Crystal, Symmetry, Case, Method, Remark, Result, expt.
thallium selenide iodide (Tl6SeI4), "P4/mnc, #128", -, r2SCAN-L, -, volume 39.6 Å³ per atom, volume = 37.04 Å³/atom (diffraction)
bismuth tellurium chloride (BiTeCl), "P63mc, #186", -, HSE, -, calculated band gap 2.06 eV, "band gap = 0.7 eV (polar hexagonal layered, optical spectroscopy)"
NdPt2, Fd-3m, -, HSEsol, -, ΔH_f -1.18 eV per atom, "formation enthalpy = -293.8 kJ/mol (powder, direct synthesis calorimetry)"
β-germanium disulphide, -, -, BLYP, it relaxed far from the starting structure, unit-cell parameter a 7.061 Å; cell parameter along the b axis 17.236 Å; cell length c 23.948 Å; angle β between lattice vectors a and c 92.21 deg, "a = 6.695, b = 16.037, c = 11.423 Å (monoclinic layered, single crystal, 300 K, single-crystal X-ray diffraction, on the paper's own axes)"
cadmium monoantimonide (CdSb), "Pbca, #61", geometry optimized at the r²SCAN+rVV10 level, PBEsol with ACBN0's U's, with no U on a p shell, calculated band gap 0.00 eV, band gap = 0.45 eV (298 K)
tetragonal CsPb2Br5, -, -, HSEsol, -, volume 33.8 Å³ per atom, -
LaPdBi, F-43m, -, rev-vdW-DF2, -, modulus of elasticity in shear (isotropic) 33.2 GPa; aggregate Young's modulus 86.9 GPa; isotropic Poisson ratio ν 0.307; elastic stiffness constant C11 131 GPa; elastic stiffness constant C12 46.9 GPa; elastic stiffness constant C13 46.9 GPa, "Young's modulus = 83 GPa (half-Heusler, polycrystal, spark plasma sintered, PEM)"
HoFeO3, Pnma, -, r2SCANh, 4f moments left out, local spin moment on Fe 3.93 Bohr magnetons, "ordered moment = 4.6 μB (for Fe, 43 K)"
red lead (Pb3O4), -, -, GGA-PBEsol, -, calculated E_g^dir 1.24 eV, -
chalcopyrite cadmium silicon diarsenide, -, -, HSE, -, volume 24.0 Å³ per atom, -
LaFe4Sb12, "Im-3, #204", -, "PBEsol, at 300 K with vibrations, on the crystal relaxed again in that", -, volume 22.0 Å³ per atom, -
BaFe2Se3, Pnma, -, r2SCAN0, -, local spin moment on Fe 3.56 Bohr magnetons, "ordered moment = 2.75 μB (for Fe, at 5 K, by neutron diffraction, on a powder)"
triiron silicide (Fe3Si), "Fm-3m, #225", -, optB88-vdW, -, elastic stiffness constant C33 292 GPa; elastic stiffness constant C44 137 GPa; elastic stiffness constant C66 137 GPa, "C44 = 135 GPa (single crystal, 293 K, ultrasonic)"
TiAu2, "I4/mmm, #139", -, r²SCAN, -, volume 17.0 Å³ per atom, volume = 16.74 Å³/atom (diffraction)
magnesium gallium sulfide (MgGa2S4), "C2/c, #15", -, PBE+D3, "of the electrons alone, at long wavelengths", real part of the refractive index 2.41; birefringence δ 0.0635, -
L12 ScPt3, "Pm-3m, #221", -, MS2, -, volume 15.4 Å³ per atom, volume = 15.45 Å³/atom (diffraction)
rock-salt MnO, Fm-3m, -, r²SCAN, -, unit-cell parameter a 4.414 Å, "a = 4.43 Å (rock salt, powder, 293 K, paramagnetic)"
B6O, R-3m, -, vdW-DF2, -, modulus of elasticity in shear (isotropic) 209 GPa; aggregate Young's modulus 475 GPa; isotropic Poisson ratio ν 0.138; elastic stiffness constant C11 573 GPa; elastic stiffness constant C12 106 GPa; elastic stiffness constant C13 45.6 GPa, "shear modulus = 204 GPa (isotropic average), Young's modulus = 470 GPa (ceramic, 298 K, with <1% boron, extrapolated to zero porosity)"
matlockite-type barium fluoride chloride, "P4/nmm, #129", -, rVV10, -, longitudinal acoustic velocity (v_L) 4.10 km s⁻¹; transverse speed of sound 2.13 km s⁻¹; Θ_D 248 K, -
rocksalt calcium monoselenide, "Fm-3m, #225", -, revTPSS, -, elastic stiffness constant C33 114 GPa; elastic stiffness constant C44 27.5 GPa; elastic stiffness constant C66 27.5 GPa, -
α-scandium, -, -, LAK, -, local spin moment on Sc 0.44 Bohr magnetons, -
KB6, Pm-3m, -, vdW-DF3-opt2, -, ΔH_f -0.05 eV per atom, -
C14 ScFe2, P63/mmc, -, revTPSS, -, ΔH_f -0.20 eV per atom, -
CsSmGeSe4, "P212121, #19", -, DFT-LDA, -, volume 29.2 Å³ per atom, "volume = 31.04 Å³/atom (298 K, diffraction)"